Formula  Symmetry  System  experiment  Method  Remark  Result
MgZnO₂  P6₃mc, hexagonal  -  MgZnO2 (alloy, P63mc): band gap 4.5 eV (film)  HSE06  -  calculated lowest direct bandgap 3.301 eV
RbCsMgBrCl₃  I4mm, tetragonal  +2% (001) biaxial strain  -  DD-r2SCANH  -  calculated lowest direct bandgap 7.855 eV
CaAuSi  P-6m2, hexagonal  at the lattice parameters of SrAuSi  -  PBEsol  -  phonon-limited basal-plane resistivity at 300 K 15.45 μΩ·cm; ρph(300 K) along c 57.06 μΩ·cm; total EPC strength λ 0.473; electronic MFP λe (T = 300 K) 7.154 nm
HfAgIn  P6₃/mmc, hexagonal  at the lattice parameters of HfPdIn  -  r2SCAN  -  average nearest-neighbor distance 2.789 Å; average distance from the Ag site to its 11 nearest neighbors 2.958 Å
Au2ZnSiS4  I-42m  -  -  vdW-DF2  doubtful: the gap is so narrow that the bands may be crossed or inverted  calculated lowest direct bandgap 0.157 eV
rutile SnO₂  P4₂/mnm, tetragonal  [001] axis strained by +3.6%, remaining dimensions unchanged  unstrained SnO2 (rutile, P42/mnm): band gap 3.5 eV  GW (G0W0 from r2SCAN)  -  calculated lowest direct bandgap 2.286 eV
B2 PdCu  Pm-3m, cubic  -  formation enthalpy -25.3 kJ/mol, or -0.131 eV/atom  HSE06  -  ΔEf -0.22 eV atom⁻¹
LiSrP  P6₃/mmc, hexagonal  -  -  r2SCAN  -  V/N 22.2 Å³/atom
MgHg4STe4  I-4m2  -  -  optB86b-vdW  doubtful: it includes the strain energy of another functional's geometry  ΔEf -0.23 eV atom⁻¹
VSCl  C2/m, monoclinic  -  -  PBEsol+DMFT  -  largest paramagnetic-state d-shell local moment at long times 0.975 μ_B; largest equal-time local magnetic moment of any d shell 2.000 μ_B; quasi-particle mass in units of the bare band mass 2.346
Cs₂NaInI₄  P2/m, monoclinic  +3% (001) biaxial strain  -  LDA  -  E_strained − E_unstrained 3.314 meV/atom; ⟨σ∥⟩ (tension positive) 0.400 GPa
Ga₃AlP₃Sb  R3m, rhombohedral  -  -  PET-OMAD-S (machine-learned potential)  -  elastic constant C44 34.33 GPa; highest Γ-point phonon frequency of the simulation cell 397.6 cm⁻¹; Poisson's ratio (Hill) 0.264; Vickers hardness HV from an empirical formula 5.955 GPa; polycrystalline longitudinal sound velocity 5.386 km s⁻¹; transverse sound velocity vt of the polycrystalline aggregate 3.052 km s⁻¹